Simulation summary

r2SCAN predicts that tetragonal Zn3CoN in P4/mmm (uniaxial strain ∥ [001]: -2%) (remark: without LO-TO splitting) has a highest zone-center phonon of 815 cm-1. r2SCAN gives monoclinic Y6P3TeS2 in C2/m a density of 4.832 g/cm³, a mean distance to the nearest neighbour of 2.777 Å, a lattice constant a of 6.984 Å, a lattice constant b of 12.09 Å, a lattice constant c of 7.058 Å and a β of the conventional cell of 109.3 °. PBEsol gives hexagonal TiPdIn in P63/mmc (in the TiPdAl lattice) a resistivity times mean free path, ρλ (along c) of 5.009 10⁻¹⁶ Ω m². PBEsol gives ScMnCo4 in F-43m (remark: without LO-TO splitting) a highest zone-center phonon of 383 cm-1. HSE12s gives trigonal MgYIr2Ga2 in P-3m1 a lowest optical phonon at the zone centre (negative if imaginary) of 80.28 cm⁻¹. HSE06 predicts that orthorhombic Sm6ZnCu2Al3 in Cmmm has a density of states within about 0.4 eV of the Fermi level of 0.802 states/eV per atom, a spin polarisation near the Fermi level of 34.23 % and a largest spin moment on one atom of 5.837 μB. HSE06 predicts that monoclinic TiNbB2 in Pm has a volume of 10.9 Å³/atom. LDA predicts that hexagonal BP in P-6m2 has a lowest optical phonon at the zone centre (negative if imaginary) of 40.93 cm⁻¹. MACE-MPA-0+D3(BJ) (machine-learned potential) predicts that rhombohedral InBPSb in R3m (uniaxial strain ∥ [0001]: -0.5%) has a volume of 21.5 Å³/atom. vdW-DF2 gives rhombohedral SbGa2B2P5 in R3m (under 1.5 GPa) a calculated band gap of 0.00 eV. LDA gives trigonal PbWF6 in P312 (remark: doubtful: it relaxed to a cell whose proportions differ from the given one's by over 8%) a calculated band gap of 0.00 eV. r2SCAN+D3(BJ) predicts that In3GaSe2S2 in R3m (at 3 GPa) has a lowest optical phonon at the zone centre (negative if imaginary) of 30.12 cm⁻¹. PBEsol predicts that rhombohedral Mg2RhAl3 in R-3m has a resistivity times mean free path, ρλ (in the basal plane) of 14.28 10⁻¹⁶ Ω m², a resistivity times mean free path, ρλ (along c) of 15.21 10⁻¹⁶ Ω m², a Poisson's ratio (Hill average) of 0.239, a longitudinal speed of sound in a polycrystal of 6.806 km/s, a transverse speed of sound in a polycrystal of 3.983 km/s and an elastic Debye temperature of 515.4 K. HSE06 predicts that Ge13C in I-4m2 (+2% biaxial strain in the (001) plane) has a volume of 21.7 Å³/atom. MACE-MPA-0 (machine-learned potential) predicts that orthorhombic CsMgZn3Sb3 in Pmm2 has a formation energy of -0.26 eV/atom. PBEsol gives monoclinic InGaSe3 in Cc a shear modulus (Hill average) of 16.36 GPa, a Young's modulus (Hill average) of 40.82 GPa, a highest zone-centre vibration of the computed cell of 272.4 cm⁻¹, a Poisson's ratio (Hill average) of 0.247, a longitudinal speed of sound in a polycrystal of 3.045 km/s and a transverse speed of sound in a polycrystal of 1.764 km/s. r2SCAN gives Ge3Pb3C2 in Cm a density of 8.202 g/cm³, a mean distance to the nearest neighbour of 2.240 Å, a lattice constant b of 3.431 Å, a lattice constant c of 9.626 Å, a β of the conventional cell of 117.3 ° and a mean distance from the Pb site to its first shell of neighbours of 2.310 Å. PBEsol predicts that tetragonal Pb2MgSnTe4 in P4mm has a lowest optical phonon at the zone centre (negative if imaginary) of 16.05 cm⁻¹. PBEsol gives monoclinic KNaTl2I4 in P2/m a lowest optical phonon at the zone centre (negative if imaginary) of 20.54 cm⁻¹, a mean electronic relative permittivity of 4.388 and a long-wavelength refractive index (mean over directions) of 2.095. MACE-MPA-0 (machine-learned potential) gives orthorhombic Hf3NbC4 in Cmmm a bulk modulus of 295 GPa. DD-r2SCANH predicts that tetradymite-type Bi2Se2Te (shear strain of +3.6% between the [1-100] and [11-20] directions) has a calculated band gap of 1.13 eV. In experiments on unstrained Bi2Se2Te (alloy, R-3m), the band gap is 0.25 eV (ARPES at 10-80 K). HSE06 predicts that rock-salt ZrC in Fm-3m (+2% uniaxial strain along [111]) has a density of states within about 0.2 eV of the Fermi level of 0.105 states/eV per atom, an energy relative to the unstrained cell of 6.936 meV/atom and a uniaxial stress, positive in tension of 8.528 GPa. PBEsol gives orthorhombic Y2AuGe in Amm2 (in the Y2PdGe lattice) a density of states within about 0.2 eV of the Fermi level of 0.547 states/eV per atom and a mean Fermi velocity of 3.379 10⁵ m/s. r2SCAN predicts that Ca4PbTe5 in I4/mmm (at 1 GPa) has a change in volume of -2.323 %.